BiRuO4 in P21/c by HSE06 -> calculated Eg (direct) 1.45 eV, bandgap calculated with spin–orbit coupling (SOC) 1.27 eV
rhombohedral Zn2SnO4 in R-3 by HSE06 -> cell volume per atom 13 A^3/atom
tetragonal NiGa4 in I4/mmm, (101) surface plane, spin polarization neglected by r2SCAN -> specific surface energy 0.9 J/m^2
NiBe3 in Pm-3m, (111) surface by RPBE -> H adsorption energy (RPBE) -0.42 eV
fluorite-type PtIn2 by r2SCAN -> cell volume per atom 22 A^3/atom [experiment: volume 21.37 Å³/atom (diffraction)]
monoclinic Ba3Ga6O11(O2) in C2 by r2SCAN -> net spin moment 0.0 μB per atom
triclinic Mg8Mo16O55Te in P1 by HSEsol -> formation enthalpy -2.1 eV atom⁻¹
orthorhombic Pd2CuAs6 in Pca21 by r2SCAN -> incompressibility 111 GPa